Formula  Symmetry  Case  Functional  Remark  Cell volume per atom [Å^3/atom]  observed
InGaPSb  R3m  -  hybrid DFT (HSE06)  -  27.4  -
Hf$_{4}$TaW$_{3}$Si$_{4}$  I$\bar{4}$2m  -  hybrid DFT (HSE06)  -  17.0  -
BaSr$_{2}$As$_{2}$  P$\bar{3}$m1  -  revPBE0  -  37.2  -
Pb2Ge7Si  Cm  -  DFT (PBEsol)  -  25.7  -
chalcopyrite MgSiN$_{2}$  I$\bar{4}$2d  +3% biaxial strain in the (001) plane  PET-OMAD-S (machine-learned potential)  -  10.7  -
GeSe$_{2}$O$_{6}$  P2$_{1}$/c  -0.5% biaxial strain in the (100) plane  MACE-MPA-0+D3(BJ) (machine-learned potential)  doubtful: it relaxed to a cell whose proportions differ from the given one's by over 8%  13.9  -
HfTe$_{2}$  P$\bar{3}$m1  -  PET-OMAD-S (machine-learned potential)  -  29.0  -
Ti$_{2}$AlC MAX phase  P6$_{3}$/mmc  -  OFR2  -  13.7  -
ZnGeO$_{3}$  C2/m  -  DFT (PBEsol)  -  10.5  -
AgF  I4/mmm  -  rVV10  -  15.9  AgF (Fm-3m): volume 14.89 Å³/atom (diffraction)
LaIrP  I4$_{1}$md  -  r2SCAN+rVV10  -  20.4  -
La$_{2}$Cu$_{3}$Ge  Pmm2  -  OFR2  -  21.0  -